DFT results

Compound & Space group & Case & Method & Computed bandgap [eV] & experiment \\
\hline
HCoOCl & P6$_{3}$mc, No. 186 & - & DFT-HSE06 & 4.42 & - \\
PtCo$_{5}$Al$_{6}$ intermetallic & Cmmm, No. 65 & - & HISS & 0.00 & - \\
copper chromium selenide Cu$_{2}$CrSe$_{4}$ & I$\bar{4}$2m, No. 121 & - & DFT-HSE06 & 0.87 & - \\
3R-WS$_{2}$ & R3m, No. 160 & freestanding sheet, 1 layer & HSEsol & 2.31 & WS2 (R3m): optical gap 1.95 eV (film, 1 layer, 295 K, micro-photoluminescence peak) \\
RhPoAt & C2/m & - & rev-vdW-DF2 & 0.00 & - \\
Al$_{2}$S$_{2}$Se & I4$_{1}$md, No. 109 & - & DD-RSH-CAM & 4.51 & - \\
potassium silver vanadium sulfide K$_{2}$AgVS$_{4}$ & Fddd, No. 70 & (010) surface, 6.4 Å film & DFT-PBEsol & 1.27 & - \\
cadmium mercury sulfide CdHg$_{2}$S$_{3}$ & Cc, No. 9 & (010) surface, 6.2 Å film & DFT-HSE06 & 1.94 & - \\